Q: What does MACE-MPA-0 (machine-learned potential) give for CoGaGe (space group Pnma)?
A: The heat of formation is -0.21 eV/atom.

Q: What does SevenNet-l3i5 (machine-learned potential) give for TaRhNiCu (space group I-4m2) (remark: without LO-TO splitting)?
A: The highest-frequency Γ mode without LO–TO splitting is 203 cm-1.

Q: What does rVV10 give for Nb substituting for Ge in Tl2GeS3 (space group P-1) (1 in 6)?
A: The total spin magnetic moment of the cell is 1 Bohr magnetons and the largest local magnetic moment (spin contribution) is 0.382 Bohr magnetons.

Q: What does DFT (PBEsol) give for ScAgSn (space group P-6m2)?
A: The volume is 20.3 A^3/atom.
In the lab, ScAgSn (P-62m) shows a volume of 20.94 Å³/atom (293 K, diffraction).

Q: What does PET-OMat-S (machine-learned potential) give for Mn2AgAl3 (space group P4/mmm)?
A: The volume is 14.3 A^3/atom.

Task: estimate the MACE-MPA-0 (machine-learned potential) result for FeCo3Ga4 (space group P4/mmm).
Answer: volume 12.0 A^3/atom

Q: What does r2SCAN+rVV10 give for Pt replacing Ni in SrNiCuZn (space group R3m) (substitution level 1/8) (remark: doubtful: it includes the strain energy of another functional's geometry)?
A: The substitution energy is -1.38 eV.

Q: What does DFT (PBEsol) give for the (311) face of A15 tungsten (5.1-Å-thick slab)?
A: The D(E) averaged from about 0.2 eV below to about 0.2 eV above EF is 1.073 states/eV per atom.

Task: estimate the HSE06 hybrid DFT result for the (0001) surface of TaZn3 (space group P63/mmc) (15.5 Å film).
Answer: workfunction 4.22 eV

Q: What does HISS give for the (11-20) surface of AlBAs2 (space group R3m) (3.7 Å film)?
A: The ionisation energy is 6.14 eV.

Task: estimate the r2SCAN meta-GGA result for a neutral interstitial C atom in ZrMnPt2 (space group P4/mmm) (32 atoms/cell).
Answer: D(E) averaged from about 0.4 eV below to about 0.4 eV above EF 0.573 states/eV per atom, spin polarization near EF -42.21 %, total spin magnetic moment of the cell 25.44 Bohr magnetons and largest local magnetic moment (spin contribution) 3.675 Bohr magnetons

Q: What does DFT (PBEsol) give for Se replacing S in RbEuS2 (space group R-3m) (substitution level 1/14)?
A: The D(E) averaged from about 0.4 eV below to about 0.4 eV above EF is 1.353 states/eV per atom, the spin polarization near EF is 97.20 %, the total spin magnetic moment of the cell is 42 Bohr magnetons and the largest local magnetic moment (spin contribution) is 6.350 Bohr magnetons.

Q: What does PET-MAD-S 1.6 (machine-learned potential) give for the (100) face of LaPtGe3 (space group P2/m) (12.7-Å-thick slab)?
A: The γ_surf is 1.05 J m⁻².

Q: What does optB88-vdW give for the (110) face of TiPdZn2 (space group F-43m) (8.6-Å-thick slab)?
A: The D(E) averaged from about 0.2 eV below to about 0.2 eV above EF is 0.681 states/eV per atom.

Task: estimate the HSE12s result for Nb2WSi2 (space group P4/mbm).
Answer: D(E) averaged from about 0.2 eV below to about 0.2 eV above EF 0.434 states/eV per atom

Q: What does DD-PBE0+SOC give for a neutral Se-on-S antisite (site 3 of 3) in Ge8S3Se4Te (space group Pm) (32 atoms/cell)?
A: The calculated maximum gap around the Fermi energy is 1.101 eV and the calculated ε(lowest unoccupied) − ε(highest occupied) is 1.101 eV.

Q: What does DFT (PBEsol) give for Nb3SiN (space group Cmcm)?
A: The bulk modulus B is 243 GPa.

Task: estimate the DFT (PBEsol) result for the (001) face of alpha-cristobalite silicon dioxide (space group P41212) (7.0-Å-thick slab).
Answer: ionisation energy 8.07 eV
Experiment gives SiO2 (amorphous) an ionisation energy of 9.4 eV.

Task: estimate the r2SCAN meta-GGA result for Y4PtSe2S (space group P2/m).
Answer: D(E) averaged from about 0.4 eV below to about 0.4 eV above EF 0.543 states/eV per atom

Task: estimate the PBEsol+D3 result for Sb replacing Sn in SnGe11 (space group R3) (substitution level 1/4) (remark: doubtful: it includes the strain energy of another functional's geometry).
Answer: substitution energy 0.43 eV

Task: estimate the DFT (PBEsol) result for the (100) face of zinc telluride (ZnTe) (space group Pmmn) (8.6-Å-thick slab).
Answer: calculated lowest direct band-gap energy E_dir 1.809 eV
In experiments on bulk ZnTe (cubic, F-43m), the band gap is 2.25 eV (300 K).

Task: estimate the DFT (PBEsol) result for zincblende cadmium sulphide.
Answer: lattice constant a 5.832 Å
Experimentally, it has a = 5.818 Å (β (cubic)).

Task: estimate the r2SCAN meta-GGA result for a (001) film of Zr3Au2Zn4 (about 14 Å thick ({10-11} on the underlying hexagonal axes), with Cu for the outermost Zn).
Answer: workfunction 4.03 eV

Task: estimate the HSE06 hybrid DFT result for a neutral vacant Ti site in a sheet of HfTiSSe3 (36 atoms/cell).
Answer: calculated maximum gap around the Fermi energy 1.156 eV and calculated ε(lowest unoccupied) − ε(highest occupied) 1.156 eV